First-principles data

According to r2SCAN+rVV10, In (indium) in Pmmm, no. 47 has a weighted surface energy of the Wulff shape of 0.43 J/m^2, a proportion of the equilibrium particle surface occupied by the dominant facet type of 34 %, a particle flatness (Wulff model) of 1.5, an elongation of the crystal's equilibrium form of 1.12 and a formation energy E_f of 5 nm NPs of 0.129 eV atom⁻¹. Experiment gives In (I4/mmm) a mean surface energy of 0.63 J/m² (generally measured just below the melting point). At the HSE06 hybrid DFT level, Si3N4 in C2/m shows a calculated energy gap of 4.47 eV. Measurements on Si3N4 (Fd-3m) find a band gap of 4.85 eV (powder, soft X-ray emission and absorption). At the r2SCAN meta-GGA level, W₃BC in Cmcm, no. 63 shows a net spin moment of 0.00 μ_B/atom. At the r2SCAN+rVV10 level, Al2(TeO3)3 in P63/m shows an elastic shear modulus of 26 GPa and a Young's modulus E of 66 GPa. According to r2SCAN+rVV10, AlBPN in R3m has a formation energy per atom of -0.90 eV atom⁻¹. According to r2SCAN+rVV10, RbMgSiTe₃ in C2/m, no. 12 has a mean atomic volume of 34.2 Å³/atom. At the r2SCAN+rVV10 level, GaAlO3 in Pnma shows a formation energy per atom of -2.73 eV atom⁻¹. At the r2SCAN meta-GGA level, AcAsS in Pnma, no. 62 shows a minimum site-exchange energy of two unlike atoms of 4.35 eV. At the HSE06 with spin-orbit coupling level, Bi₂SbSe₃ in P3̄m1, no. 164 shows a decrease in the HSE06 bandgap on including SOC of 0.00 eV. According to HSE06 hybrid DFT, Mg₃In₂Te₄ in P3̄m1, no. 164 has a calculated Eg^dir of 0.97 eV and a calculated energy gap including spin-orbit interaction of 0.90 eV. At the r2SCAN meta-GGA level, NaMg₃Ga₃Te₈ in P4̄, no. 81 shows a bulk modulus of 32 GPa. At the r2SCAN meta-GGA level, K₆SeS₂ in Immm, no. 71 shows a bulk modulus of 19 GPa.